DFT results

## Ag2Al2SO3 [C2]
TASK results
hole mass (harmonic mean over directions): 2.020 m_e

## ordered RuAl1.5Ga0.5 [C2]
optB88-vdW results
remark: doubtful: it includes the strain energy of another functional's geometry
formation energy: -0.6 eV per atom

## PdNi5PtGe4 [P3m1], neutral Pt-on-Ge antisite (7-fold site), 33-atom cell, from the pure elements
BEEF-vdW results
remark: doubtful: it includes the strain energy of another functional's geometry
formation energy: 1.3 eV

## CuAu-type LiBi(110) surface, 7.1 Å thick
optB86b-vdW results
density of states within about 0.2 eV of the Fermi level: 0.473 states/eV per atom

## YGaSe2(11-20) surface [R-3m], 4.0 Å thick
HSE results
electron affinity: 3.0 eV

## W8Mo(110) surface [I4/mmm], 20.0 Å thick
r2SCAN+SOC results
remark: doubtful: it includes the strain energy of another functional's geometry
surface energy: 3.6 J/m²

## TaNb2C3(100) surface [P4/nmm], 4.7 Å thick
HISS+SOC results
calculated band gap: 0.0 eV

## Li6Be3SiGe2 [Imm2]
HSE results
calculated band gap: 0.6 eV

## TiPt3Te8 [P-3m1]
HSE06+D3(BJ) results
density of states within about 0.4 eV of the Fermi level: 0.370 states/eV per atom

## magnesium heptaboride (MgB7) [C2/m], Pb atom occupying a B lattice site (site 2 of 5), on 1 of 56 sublattice sites
HSE results
calculated widest gap near the Fermi level: 1.632 eV
calculated gap between filled and empty levels: 0.000 eV
experimental value: undoped MgB7 (Imma): band gap = 1.9 eV (single crystal, UV-vis spectroscopy)

## zinc-blende MgSe [F-43m]
r²SCAN results
hole mass (harmonic mean over directions): 0.571 m_e

## BaLaMn2S5 [P4/mmm], neutral missing La atom, 36-atom supercell, referenced to the pure elements
MS-PBEl results
remark: not the ground state; doubtful: it includes the strain energy of another functional's geometry
formation energy: 7.6 eV

## hexagonal Mn3Sn [P63/mmc]
LDA results
density of states within about 0.4 eV of the Fermi level: 0.974 states/eV per atom
spin polarisation near the Fermi level: -40.83 %
largest spin moment on one atom: 3.594 μB
experimental value: ordered moment = 3 μB (hexagonal, AB-stacked breathing kagome, for Mn, neutron diffraction)

## Hf2PdAu3 [P4mm], Zr atom occupying a Hf lattice site (next to 9 Au and 1 Pd), on 1 of 8 sublattice sites
r²SCAN results
density of states within about 0.4 eV of the Fermi level: 0.295 states/eV per atom

## tetragonal SRO [I4/mcm]
r²SCAN results
density of states within about 0.4 eV of the Fermi level: 0.296 states/eV per atom
spin polarisation near the Fermi level: -78.62 %
largest spin moment on one atom: 1.122 μB
experimental value: SrRuO3 (Pnma): ordered moment = 1.4 μB (for Ru, neutron powder diffraction)

## ZrAuZn4 [P6/mmm], Hf atom occupying a Zr lattice site, on 1 of 6 sublattice sites
GGA-PBEsol results
density of states within about 0.4 eV of the Fermi level: 0.386 states/eV per atom

## Al2B4PAs5 [Cm], neutral missing Al atom (next to 2 As and 2 P), cell size N_atoms = 36
HSE results
calculated widest gap near the Fermi level: 0.450 eV
calculated gap between filled and empty levels: 0.000 eV

## CuCoSnS4 [Imma], Al atom occupying a Co lattice site, on 1 of 4 sublattice sites
HSE results
remark: doubtful: it includes the strain energy of another functional's geometry
substitution energy: -1.8 eV

## Ge2STe [Pmc21], sheet, 4 layers
r2SCAN+rVV10 results
remark: doubtful
electron affinity: 3.5 eV

## MgScGa(10-10) surface [P-62m], 18.1 Å thick
HSE results
calculated band gap: 0.0 eV

## SrAg3Ga [I4mm], neutral missing Ga atom, cell size N_atoms = 25
GGA-PBEsol results
density of states within about 0.4 eV of the Fermi level: 0.417 states/eV per atom

## Ga2Al4As5Sb [R3], Ge atom occupying an Al lattice site (next to 4 As), on 1 of 16 sublattice sites
r²SCAN results
remark: doubtful
net spin moment of the cell: 0.500 μB
largest spin moment on one atom: 0.064 μB

## Ag2GeSiS4 [Pmn21]
r²SCAN results
remark: doubtful
hole mass (harmonic mean over directions): 0.522 m_e

## TiSnS2Se2 [Cm], neutral missing Se atom (site 3 of 3), cell size N_atoms = 36
HSE results
remark: doubtful: the run may have ended in a false, metastable or unconverged electronic or spin state
density of states within about 0.4 eV of the Fermi level: 0.233 states/eV per atom